First-principles data

Q: What does DFT-r2SCAN give for LiPSe2 (No. 9)?
A: The computed Eg is 1.12 eV.

Q: What does DD-RSH-CAM with spin-orbit coupling give for LaIBr2 (No. 11)?
A: The computed Eg is 4.36 eV.

Task: estimate the DFT-r2SCAN result for Bi2Pd2Ba3S (No. 166).
Answer: computed Eg 0.00 eV

In experiments on ScTc2 (P63/mmc), the band gap is 0 eV (a metal, no gap).
Q: What does DFT-r2SCAN give for ScTc2 (Fd-3m)?
A: The computed Eg is 0.00 eV.

Task: estimate the DD-r2SCANH result for CrCa2N3 (No. 2).
Answer: computed Eg 2.16 eV

Task: estimate the DFT-r2SCAN result for SnTiZn4O8 (No. 26).
Answer: computed Eg 2.09 eV

Task: estimate the r2SCAN+rVV10 result for Mg3Ga4Se6S3 (P-3m1).
Answer: computed Eg 0.97 eV

When PdNa2C2 (P-3m1) is measured, the smallest direct gap is 2.09 eV (powder, diffuse reflectance).
Task: estimate the DD-r2SCANH with spin-orbit coupling result for PdNa2C2 (No. 164).
Answer: computed Eg 1.78 eV

Task: estimate the DFT-HSE06 result for RbGeAsI6 (No. 146).
Answer: computed Eg 1.56 eV

Task: estimate the DFT-HSE06 result for HgTlF2 (No. 12).
Answer: computed Eg 2.67 eV

Task: estimate the r2SCAN+rVV10 result for LiGaSi2N4 (Pmn21).
Answer: computed Eg 4.24 eV

Task: estimate the DFT-HSE06 result for SnCdAsP (No. 24).
Answer: computed Eg 0.75 eV